First-principles data

Compound & Space group & System & experiment & Theory & Remark & Result \\
\hline
cubic ScTiMn4 & #216 & two-up, two-down spin sequence & - & PBEsol & - & a-axis lattice constant 6.741 Å; density 6.778 g/cm3; average nearest-neighbor distance 2.516 Å \\
tetragonal ZrRh6Al & #123 & (001) biaxial strain, ε = +2% & - & r²SCAN & - & a-axis lattice constant 5.599 Å; unit-cell parameter c 3.759 Å; density 10.37 g/cm3; average nearest-neighbor distance 2.699 Å; shortest Rh–neighbor distance in the first coordination shell 2.668 Å; longest Rh bond length in the first coordination shell 2.921 Å \\
monoclinic wolframite-type CuWO4 & - & - & CuWO4 (P-1): density = 7.5 g/cm³ (298 K) & r²SCAN & not the ground state & a-axis lattice constant 4.681 Å; length of lattice vector b 5.512 Å; unit-cell parameter c 5.071 Å; density 7.935 g/cm3; average nearest-neighbor distance 1.858 Å; interaxial angle β in the conventional cell 95.16 ° \\
orthorhombic C6H10N2O4 & #72 & at 8 GPa & C6H10N2O4 (Ibam): a = 8.251, b = 12.409, c = 7.026 Å (single crystal, 293 K, single-crystal X-ray diffraction, on the paper's own axes) & HSE06+D3 & - & a-axis lattice constant 8.016 Å; length of lattice vector b 11.86 Å; unit-cell parameter c 6.148 Å; density 1.979 g/cm3; average nearest-neighbor distance 1.120 Å; shortest O–neighbor distance in the first coordination shell 1.253 Å \\
TaMoRh8 & Cmmm & - & - & r²SCAN & - & a-axis lattice constant 3.854 Å; length of lattice vector b 19.22 Å; unit-cell parameter c 3.855 Å; density 12.79 g/cm3; average nearest-neighbor distance 2.697 Å; shortest Rh–neighbor distance in the first coordination shell 2.655 Å \\
orthorhombic La3NbO7 & #63 & - & a = 11.176, b = 7.639, c = 7.761 Å (polycrystal, X-ray diffraction, on the paper's own axes) & r²SCAN & - & a-axis lattice constant 11.20 Å; length of lattice vector b 7.561 Å; unit-cell parameter c 7.784 Å; density 6.267 g/cm3; average nearest-neighbor distance 2.160 Å \\
B11 TiCu & - & - & a = 3.11, c = 5.89 Å (γ, B11); TiCu (amorphous): density = 6.25 g/cm³ & r²SCAN & - & a-axis lattice constant 3.101 Å; unit-cell parameter c 5.865 Å; density 6.560 g/cm3; average nearest-neighbor distance 2.581 Å; shortest Ti–neighbor distance in the first coordination shell 2.622 Å; longest Ti bond length in the first coordination shell 3.148 Å \\
monoclinic CoPtIr2Ge2Si6 & #6 & (001) biaxial strain, ε = -3% & - & r²SCAN & - & a-axis lattice constant 6.814 Å; length of lattice vector b 3.824 Å; unit-cell parameter c 7.338 Å; density 8.773 g/cm3; average nearest-neighbor distance 2.370 Å; shortest Ge–neighbor distance in the first coordination shell 2.400 Å \\
orthorhombic AuSnBi & #70 & - & - & PBEsol & - & a-axis lattice constant 5.741 Å; length of lattice vector b 9.581 Å; unit-cell parameter c 21.38 Å; density 11.86 g/cm3; average nearest-neighbor distance 2.948 Å \\
orthorhombic MnB4 & #58 & (100) biaxial strain, ε = +3% & unstrained MnB4 (monoclinic): density = 4.45 g/cm³ (theoretical density from lattice) & PBEsol & - & a-axis lattice constant 4.518 Å; length of lattice vector b 5.498 Å; unit-cell parameter c 3.008 Å; density 4.364 g/cm3; average nearest-neighbor distance 1.810 Å; shortest B–neighbor distance in the first coordination shell 1.752 Å \\
chalcopyrite AgGaS2 & - & - & a = 5.757 Å, density = 4.7 g/cm³ & HSE06 & - & a-axis lattice constant 5.766 Å; density 4.619 g/cm3; average nearest-neighbor distance 2.359 Å \\
alpha-NbO2 & - & at 1.5 GPa & NbO2 (I41/a) at ambient pressure: density = 5.9 g/cm³ (X-ray); NbO2 (low-temperature tetragonal, I41/a) at ambient pressure: a = 13.7, c = 5.987 Å (298 K) & HSE06 & - & a-axis lattice constant 13.68 Å; unit-cell parameter c 5.930 Å; density 5.982 g/cm3; average nearest-neighbor distance 1.944 Å; shortest O–neighbor distance in the first coordination shell 1.911 Å; longest O bond length in the first coordination shell 2.162 Å \\